Al [Im-3m]; GGA-PBE; electronic DOS in a window of about ±0.2 eV centered on the Fermi energy: 0.433 states/eV per atom; energy relative to fcc: 100.4 meV/atom
Zr2Au3In3 [Amm2, no. 38]; SevenNet-l3i5 (machine-learned potential); lowest ω_opt(Γ) (< 0 if imaginary): 17.55 cm^-1
BaPbZr2O6 [I4mm, no. 107], [100] axis strained uniaxially by -0.5%; GGA-PBEsol; mean atomic volume: 15 Å³/atom
Pd2Pt2GeSi [P-6m2, no. 187]; GGA-PBE; electronic DOS in a window of about ±0.2 eV centered on the Fermi energy: 0.600 states/eV per atom
L12 TaCo3, under 3 GPa; GGA-PBE; mean atomic volume: 12 Å³/atom [measured: TaCo3 (Pm-3m) at ambient pressure: volume = 12.36 Å³/atom (diffraction)]
Sn2Si4C5Ge [Cm]; PET-OMAD-S (machine-learned potential) (remark: without LO-TO splitting); maximum zone-center phonon frequency (no LO-TO splitting): 789 cm^-1
CdZnGe4O10 [Amm2]; PET-OMat-S (machine-learned potential); mean atomic volume: 12 Å³/atom
reidite (zirconium silicate) [I4_1/a, no. 88], under biaxial strain of +2% in the (100) plane; GGA-PBEsol; mean atomic volume: 10 Å³/atom [measured: unstrained ZrSiO4 (I41/a): volume = 9.81 Å³/atom (diffraction)]
Li4NiPdAs4 [C2/m, no. 12], +1% (001) biaxial strain, out-of-plane dimension fixed; DFT-LDA; electronic DOS in a window of about ±0.2 eV centered on the Fermi energy: 0.207 states/eV per atom; E_strained − E_unstrained: 1.394 meV/atom; ⟨σ∥⟩ (tension positive): 1.337 GPa
lead iodide, 2D slab; GGA-PBEsol; unit cell dimension a: 4.540 angstrom; average distance from each atom to its closest neighbor: 3.216 angstrom; thickness between the outermost atoms: 3.726 angstrom
nickeline (NiAs) [P63/mmc], +2.25% uniaxial strain along [11-20], other dimensions held; GGA-PBE; average distance from each atom to its closest neighbor: 2.470 angstrom; minimum distance from As to its nearest neighbors: 2.470 angstrom; distance from As to its farthest first-shell neighbor: 2.479 angstrom
ordered Hf0.5Zr0.5S2 [P-3m1, no. 164], [1-100] axis strained uniaxially by -0.8%; PBE+D3(BJ); unit cell dimension a: 3.596 angstrom; lattice parameter c: 11.49 angstrom; volumetric mass density: 5.114 g/cm^3; average distance from each atom to its closest neighbor: 2.540 angstrom; minimum distance from Zr to its nearest neighbors: 2.547 angstrom; distance from Zr to its farthest first-shell neighbor: 2.553 angstrom